How well do first-principles methods describe KEuPO4 (Pnma)?

Volume
- measured: 14.10 Å³/atom (diffraction)
- calculated, DFT-r2SCAN: 13.99 Å³/atom